## RbAg2Cl3 (Immm), (100) surface plane, 8.5 Å thick layer
LDA results
electron affinity: 4.0 eV

## CuCdAlS3 (Cm), (010) surface plane, 3.8 Å thick layer
vdW-DF2 results
electron affinity: 3.5 eV

## Pb5CdS6 (C2/m), (100) surface, 10.1 Å film
r2SCAN results
electron affinity: 4.4 eV

## BiSbS2I2 (Pmn21), two-dimensional (2D) nanosheet, 1 ML
r²SCAN+D3(BJ) results
electron affinity: 3.9 eV

## Li2O (P42/mnm), (001) surface plane, 18.4 Å thick layer
HSE06 results
electron affinity: 1.3 eV

## CaOBr, Te_Br center in a sheet, 1 out of 8
HSE06 results
remark: doubtful
electron affinity: 5.8 eV

## GeS (P3m1), two-dimensional (2D) nanosheet, 2L
LDA results
remark: doubtful
electron affinity: 5.1 eV
experiment: GeS (Pnma): electron affinity 4.11 eV (photoemission ionisation energy minus band gap)

## laurionite-type HPbOI, (010) surface plane, 4.2 Å thick layer
r²SCAN+rVV10 results
electron affinity: 2.6 eV